Calculated properties

Q: What does DFT-PBEsol give for Ga₂Pd₂SrBa (P3̄m1)?
A: The average volume per atom is 24.7 Å^3/atom.

Task: estimate the DFT-r2SCAN result for Pb₂Y₅O₁₂ (C2/m).
Answer: crystal density 6.465 g cm⁻³, avg. NN distance rNN 2.205 Å, cell length a 12.57 Å, b 6.110 Å, c-axis lattice parameter 7.382 Å and cell angle beta (conventional cell) 107.8 deg

Q: What does DFT-HSE06 give for Hg₂LiNaI₆ (Cm)?
A: The calculated energy band gap is 2.38 eV.

Q: What does HSEsol give for BiHgBaRb (F4̄3m)?
A: The calculated minimum direct band gap is 1.337 eV.

Q: What does SevenNet-l3i5 (machine-learned potential) give for GaNiLa (C2/m)?
A: The average volume per atom is 20.4 Å^3/atom.
Experiment gives GaNiLa (P21/c) a volume of 20.64 Å³/atom (diffraction).

Q: What does GLLB-SC give for Sr₂AsI (R3̄m) (uniaxial [11̄00] strain of +3%)?
A: The calculated energy band gap is 3.23 eV.

Task: estimate the evGW0@r2SCAN result for In₂AgPS₂ (I4̄m2) (with the lattice vectors of AgIn₂AsS₂).
Answer: calculated energy band gap 0.95 eV

Task: estimate the DFT-PBEsol result for RuMgO₄F (C2/m).
Answer: density of states within about 0.4 eV of the Fermi energy 0.501 states/eV per atom, DOS spin polarization near EF 38.94 % and maximum local spin moment 0.401 μB

Q: What does vdW-DF2 give for MgCd₂S₂Te (Imm2)?
A: The average volume per atom is 30.1 Å^3/atom.

Q: What does DFT-HSE06 give for AgScS₂ (P3m1) (remark: without LO-TO splitting)?
A: The maximum zone-center phonon frequency (no LO-TO splitting) is 358 1/cm.

Task: estimate the DFT-PBEsol result for Ga₂MnS₄ (I4̄) (biaxially strained by -1.5% in the (001) plane).
Answer: magnetic moment 0.71 μ_B/atom

Q: What does DFT-HSE06 give for Ga2Al3As3Sb2 (Imm2) (+3% biaxial strain in the (001) plane, other dimensions held)?
A: The calculated energy band gap is 1.17 eV.

Task: estimate the DFT-HSE06 result for MgLaPd2Al (I-4m2) (remark: without LO-TO splitting).
Answer: maximum zone-center phonon frequency (no LO-TO splitting) 299 1/cm

Q: What does r2SCAN+D3(BJ) give for SiTe (Cmc2₁) (biaxially strained by -2% in the (010) plane)?
A: The ΔE vs. the undeformed cell is 7.560 meV atom⁻¹ and the average of the two in-plane principal stresses (tension taken as positive) is -2.173 GPa.

Task: estimate the DFT-PBEsol result for BeMg3SeTe3 (P3m1).
Answer: bulk modulus B0 42 GPa

Task: estimate the DFT-r2SCAN result for InGaAs2O8 (P-1) (on the lattice of InGaSb2O8).
Answer: frequency of the lowest Γ-point optical mode (negative values denote imaginary frequencies) -65.80 1/cm

Q: What does DFT-r2SCAN give for AlCuTe₂ (R3m) (+4.5% axial strain along [11̄00] at fixed cross-section)?
A: The frequency of the lowest Γ-point optical mode (negative values denote imaginary frequencies) is 44.02 1/cm.

Task: estimate the PBE0 result for InScSb₂S₆ (R3m) (biaxially strained by +3% in the (0001) plane).
Answer: calculated energy band gap 1.63 eV

Task: estimate the PET-OMat-S (machine-learned potential) result for WCo (Pm3̄m) (remark: not the ground state; without LO-TO splitting).
Answer: maximum zone-center phonon frequency (no LO-TO splitting) 84 1/cm

Q: What does r2SCAN+D3(BJ) give for SnAl₂SrO₆ (R3̄)?
A: The electron effective mass m* is 0.44 m_e.

Q: What does PET-MAD-S 1.6 (machine-learned potential) give for Ga₅P₄Sb (R3m) (3 GPa) (remark: without LO-TO splitting)?
A: The maximum zone-center phonon frequency (no LO-TO splitting) is 399 1/cm.

Task: estimate the DFT-r2SCAN result for GaInPdBa (R3m).
Answer: crystal density 6.583 g cm⁻³, avg. NN distance rNN 2.891 Å, cell length a 4.514 Å, c-axis lattice parameter 18.36 Å and mean bond length between the In site and its 6 nearest neighbours 2.865 Å

Task: estimate the PET-OMAD-S (machine-learned potential) result for Al₂Ga₃YN₆ (P4̄m2).
Answer: average volume per atom 12.0 Å^3/atom

Q: What does DFT (LDA) give for HgCd₂Mg₃Te₆ (P3m1)?
A: The average volume per atom is 33.4 Å^3/atom.

Q: What does DFT-r2SCAN give for Pb₃SiGe₄ (Amm2)?
A: The enthalpy of formation is 0.26 eV per atom.

Task: estimate the GW (G0W0 from PBEsol) result for orthorhombic LaYO3 (Pnma) (+2.4% biaxial strain in the (001) plane).
Answer: calculated minimum direct band gap 7.241 eV

Q: What does BEEF-vdW give for Ac2Lu2Te5S (Cm)?
A: The average volume per atom is 33.7 Å^3/atom.

Q: What does DFT-PBEsol give for ZrSc₂Ba₃S₅O₄ (P1)?
A: The calculated energy band gap is 1.68 eV.

Task: estimate the DFT-HSE06 result for La₂Cd (Cmcm) (remark: without LO-TO splitting).
Answer: maximum zone-center phonon frequency (no LO-TO splitting) 107 1/cm

Task: estimate the HSEsol result for Hf2Nb2CN3 (P4mm).
Answer: calculated energy band gap 0.00 eV

Q: What does DFT-HSE06 give for Zn₂BeCdO₄ (I4̄2m)?
A: The crystal density is 5.884 g cm⁻³, the avg. NN distance rNN is 1.809 Å, the cell length a is 4.618 Å, the c-axis lattice parameter is 8.367 Å and the mean bond length between the Cd site and its 4 nearest neighbours is 2.185 Å.

Task: estimate the SevenNet-l3i5 (machine-learned potential) result for ZnCdCuO₃ (P3̄m1) (remark: without LO-TO splitting).
Answer: maximum zone-center phonon frequency (no LO-TO splitting) 442 1/cm